Computed values

formula  symmetry  case  functional  remark  result  experiment
Nb  Fd-3m  -  r2SCAN meta-GGA  -  ρ 8.232 g/cc; average nearest-neighbor distance 2.865 angstrom; unit-cell edge length a 7.662 angstrom; smallest separation between any niobium atom and another atom 2.709 angstrom  Nb (bcc, Im-3m): density 8.58 g/cm³ (293 K, X-ray diffraction)
AgLaO3  Ama2  -  r2SCAN meta-GGA  doubtful  average electron effective mass 2.52 m₀  -
SiH4  I-43m  biaxially strained by -0.8% in the (111) plane  MACE-MPA-0+D3(BJ) (machine-learned potential)  -  cell volume per atom 12.2 A^3/atom  -
PbAgLa2  Fm-3m  -  DFT (PBEsol)  without LO-TO splitting  highest Γ-point phonon frequency 113 1/cm  -
rock-salt TaC  -  biaxially strained by +0.8% in the (001) plane  DFT (PBEsol)  -  softest optical mode frequency at q = 0 (negative if unstable) 534.7 1/cm  -
CsPdO6Br  P312  +2.25% biaxial strain in the (11-20) plane  r2SCAN meta-GGA  -  strain energy 4.624 meV per atom; average in-plane stress (tensile positive) 2.182 GPa  -
FeTiN  P4/nmm  90° spiral magnetic order  AM05  -  net magnetic moment μ 0.00 μ_B/atom  -
rutile TiO2  -  -  vdW-DF  doubtful: it includes the strain energy of another functional's geometry  heat of formation -3.24 eV/atom  formation enthalpy -945 kJ/mol (rutile, 298.15 K)
Al2Ru  I4/mmm  biaxially strained by -0.75% in the (100) plane  r2SCAN meta-GGA  -  unit-cell edge length c 8.375 angstrom; ρ 6.323 g/cc; average nearest-neighbor distance 2.579 angstrom; min. Ru–1NN distance 2.579 angstrom; largest Ru–ligand distance in the first coordination shell 3.138 angstrom; strain perpendicular to the (100) plane 0.535 %  unstrained Al2Ru (Fddd): density 6.206 g/cm³ (X-ray)
LaFCl2  R3m  -  r2SCAN meta-GGA  -  directionally averaged hole effective mass (harmonic mean) 1.317 m₀  -
PbTiBa2O6  P4/mmm  -  MACE-MPA-0 (machine-learned potential)  -  bulk modulus 123 GPa  -
AlFe3Ti2  P4/mmm  +3% [001] uniaxial strain  EAM (force field)  -  cell volume per atom 14.0 A^3/atom  -
Hg2Zn2SSe3  P3m1  biaxially strained by +0.8% in the (0001) plane  r2SCAN meta-GGA  -  cell volume per atom 25.4 A^3/atom  -
CuGe  Immm  -  HSE06 hybrid DFT  -  computed Eg 0.00 eV  -
Co5Mn3  Pmm2  -  MACE-MPA-0 (machine-learned potential)  -  Hill-averaged shear modulus GH 93.99 GPa; isotropic Young's modulus in the Voigt–Reuss–Hill (VRH) scheme 221.0 GPa; isotropic Poisson ratio (VRH) 0.176; longitudinal sound speed in the polycrystalline material 5.182 km/s; isotropic aggregate VS 3.250 km/s; Debye temperature (elastic) 483.3 K  -
La2Sc2HfZrPt4  C222  +4.5% shear strain between [100] and [001]  DFT-LDA  -  mean density of states in a window of roughly ±0.2 eV centred on EF 0.871 states/eV per atom  -
Zr3Rh2Cu  P4/mmm  -  r2SCAN meta-GGA  -  cell volume per atom 17.5 A^3/atom  -
Mg2NiSe4  Imma  -  PBEsol+DMFT  -  max. long-lived d moment (PM state) 0.107 μ_B; largest instantaneous d-shell magnetic moment 1.007 μ_B; mass enhancement m*/m 1.080  -
TaSb  P213  -  WC  -  mean density of states in a window of roughly ±0.2 eV centred on EF 0.727 states/eV per atom  -
ZrMg2SiO6  R3  -  HSE06 hybrid DFT  -  average electron effective mass 1.56 m₀  -
SnBaAs  P21/m  -  TM  doubtful: it includes the strain energy of another functional's geometry  heat of formation -0.71 eV/atom  -
NiCo  Pm-3m  -  SCAN  doubtful: it includes the strain energy of another functional's geometry  ΔE relative to P4/nmm 67.21 meV per atom  -
ScTaO4  P21  +1.5% shear strain between [100] and [010]  HSE06 hybrid DFT  -  computed Eg 4.67 eV  -
famatinite Cu3SbS4  I-42m  +0.8% uniaxial strain along [110]  r2SCAN meta-GGA  -  cell volume per atom 19.4 A^3/atom  unstrained Cu3SbS4 (I-42m): volume 19.49 Å³/atom (diffraction)
BiCsSe2  R3m  -  HSE06 hybrid DFT  -  cell volume per atom 34.2 A^3/atom  -
CuNiCoNb  Pmmm  -  DFT (PBEsol)  -  ρ 9.349 g/cc; average nearest-neighbor distance 2.491 angstrom; unit-cell edge length a 3.400 angstrom; unit cell dimension b 3.642 angstrom; unit-cell edge length c 3.931 angstrom; Nb-site bond length averaged over the 12 nearest neighbours 2.590 angstrom  -
TaSiGe  P3112  -2.4% uniaxial strain along [0001], other dimensions held  HSE06 hybrid DFT  -  computed Eg 0.00 eV  unstrained TaSiGe (phase not stated): band gap 0 eV (metallic, no gap)
Au3Li3Mn2  Pmmm  -  HSE06 hybrid DFT  not the ground state  cell volume per atom 16.6 A^3/atom  -
Nb2TaSiGe  Pmc21  -  DFT (PBEsol)  -  heat of formation -0.59 eV/atom  -
Cu3CoNi4O8  R-3m  keeping the Pd4CoCu3O8 lattice  HSE06 hybrid DFT  doubtful  largest local magnetic moment (spin contribution) 1.375 μ_B  -
Ru5Rh4  I4/mmm  -  DFT (PBEsol)  -  cell volume per atom 13.4 A^3/atom  -
Al2Cu2AgNi3  Pmmm  keeping the Pt3AgCu2Al2 lattice  HSE06 hybrid DFT  -  Debye temperature (elastic) 332.9 K  -